| Compound | Symmetry | System | Method | Remark | Result | experiment |
|---|---|---|---|---|---|---|
| lanthanum orthoarsenate | I41/amd, No. 141 | temperature: 300 | Boltzmann equation in r²SCAN | - | mean lattice thermal conductivity at 300 K by the Boltzmann equation in r2SCAN 9.18 W/(m K); lattice thermal conductivity in its worst direction at 300 K by the Boltzmann equation in r2SCAN 7.90 W/(m K); ratio of the best direction's lattice thermal conductivity to the worst's at 300 K by the Boltzmann equation in r2SCAN 1.49; mean width of the phonons, as a share of their frequency, at 300 K by the Boltzmann equation in r2SCAN 1.34 %; share of the lattice thermal conductivity that is tunnelling between modes at 300 K by the Boltzmann equation in r2SCAN 3.45 % | - |
| MgBeTe2 | I-42d | - | r²SCAN+rVV10 | - | bulk modulus 48 GPa | - |
| Zr3Nb11N | P4/mmm, No. 123 | - | DFT (r2SCAN) | - | magnetic moment 0.0 μB per atom | - |
| alpha-zirconium tungstate | - | - | DFT (r2SCAN) | - | shear modulus 32 GPa; Young's modulus 88 GPa | - |
| ScRh(BO3)2 | R-3 | temperature: 300, grain: 1000 | DFT (r2SCAN) | - | lattice thermal conductivity along c at 300 K by the Boltzmann equation in r2SCAN 20.03 W/(m K) | - |
| MgHf2N3 | P-3m1, No. 164 | - | DFT (r2SCAN) | - | shear modulus 158 GPa; Young's modulus 382 GPa | - |
| Nd3Th | Pm-3m | - | isotropic Eliashberg theory in r²SCAN | - | superconducting temperature by isotropic Eliashberg theory 7.0 K | - |
| Ac3Co2NbO9 | P21/c, No. 14 | - | r²SCAN+U | - | largest atomic moment 2.57 μB; magnetisation 0.00 T; lead of parallel spins over the best other order -53 meV per magnetic atom | - |
| ZnAl2GeN4 | I-42m, No. 121 | - | DFT (r2SCAN) | - | magnetic moment 0.0 μB per atom | - |
| LaTbSbS | R3m | - | rev-vdW-DF2 | - | volume 27 Å³ per atom | - |
| chalcopyrite-type copper indium ditelluride | - | - | HSE06+D3 | - | volume 29 Å³ per atom | volume = 29.33 Å³/atom (diffraction) |
| GeSiH3 | C2/m | - | hybrid DFT (HSE06) | - | calculated least direct gap 3.27 eV | - |
| Ga4SnSb3 | I-42m, No. 121 | - | DFT (r2SCAN) | - | shear modulus 22 GPa; Young's modulus 57 GPa | - |
| Cd2SnSiAs4 | I-4 | (121) surface | r²SCAN+rVV10 | - | surface energy 0.8 J/m² | - |
| YAlN2 | P3121, No. 152 | - | DFT (r2SCAN) | - | static dielectric constant 18 | - |
| 2H-molybdenum(IV) telluride | - | - | HSE06, on the structure from r²SCAN+rVV10, of the electrons alone, at long wavelengths | - | refractive index in HSE06 3.855; birefringence in HSE06 1.382 | refractive index = 4.84 (2H, at 1550 nm, in the basal plane, spectroscopic ellipsometry), size of the birefringence = 1.54 (roughly, negative, for light of 1,550 nm, by spectroscopic ellipsometry, on exfoliated multilayer flakes) |
| InPb2Bi | P4/mmm | - | r²SCAN+rVV10 | - | volume 30 Å³ per atom | - |
| Pd4GaTh2O3 | I4/mmm | - | DFT (r2SCAN) | - | magnetic moment 0.0 μB per atom | - |
| SrHf(BO3)2 | R-3, No. 148 | window: 850 1100 | DFT (r2SCAN) | - | strongest Raman line between 850 and 1100 cm⁻¹ 1000 cm⁻¹; scattering efficiency of the strongest Raman line between 850 and 1100 cm⁻¹ 3.0 10⁻⁹ per cm and steradian; scattering efficiency of all the Raman lines between 850 and 1100 cm⁻¹, longitudinal ones aside 3.0 10⁻⁹ per cm and steradian; share of the strongest Raman line between 850 and 1100 cm⁻¹ in the spectrum's area 2 %; highest vibration at Γ, without the longitudinal shift 1254 cm⁻¹ | - |
| MgCoRhS4 (110) surface | Imma, No. 74 | treated as non-magnetic | DFT (r2SCAN) | - | surface energy 0.8 J/m² | - |
| Na2BeSe2 | Ibam, No. 72 | - | a fit to the RPA's screening (on r²SCAN's bands) | - | inverse range of the screening 1.16 Å⁻¹ | - |
| aluminium arsenate | I-4, No. 82 | - | DFT (r2SCAN) | - | lattice thermal conductivity in its best direction at 300 K by the Boltzmann equation in r2SCAN 8.39 W/(m K) | - |
| phosphoryl nitride | P41, No. 76 | - | DFT (r2SCAN) | - | formation energy -1.3 eV per atom | PON (alloy, I-42d): formation enthalpy = -371.7 kJ/mol (298 K, high-temperature solution calorimetry in sodium molybdate melt) |
| BaPbAl4O8 | Ama2, No. 40 | - | DD-RSH-CAM with spin-orbit coupling | - | calculated excess of the least direct gap over the band gap by DD-RSH-CAM 0.18 eV | - |
| 4H-InN | P63mc | (0001) surface | DFT (r2SCAN) | - | surface energy 2.1 J/m² | - |
| Ta2VO6 | P42/mnm | - | r²SCAN+U | - | density 8.09 g/cm³; energy above competing phases -48 meV/atom | - |
| LaScGaN3 | Cc | - | DFT (r2SCAN) | - | shear modulus 43 GPa; Young's modulus 116 GPa | - |
| Sc3BiSb2 | Immm, No. 71 | spin-orbit: if heavy | Ziman's formula (on r²SCAN's electron-phonon coupling, with PBEsol's spin-orbit correction) | - | rise of the phonon-limited resistivity with temperature at 300 K in r2SCAN, with any correction for spin-orbit coupling 0.368 % per K | - |
| Mg2NiO3 | P-3m1, No. 164 | temperature: 300 | Boltzmann equation in r²SCAN+U | without scattering by spins | mean lattice thermal conductivity in r2SCAN+U at 300 K 24.6 W/(m K); lattice thermal conductivity in its worst direction at 300 K by the Boltzmann equation in r2SCAN+U 18.81 W/(m K); ratio of the best direction's lattice thermal conductivity to the worst's at 300 K by the Boltzmann equation in r2SCAN+U 1.46 | - |
| Fe8OsAl6Si9 | P-1, No. 2 | - | LAK | - | calculated excess of the least direct gap over the band gap in LAK 0.08 eV | - |
| BeSiB2N4 | I-42m, No. 121 | - | hybrid DFT (HSE06) | - | calculated least direct gap 4.94 eV | - |
| Ag4Ni2TeO7 | C2, No. 5 | - | r²SCAN+U | - | volume 14 Å³ per atom | - |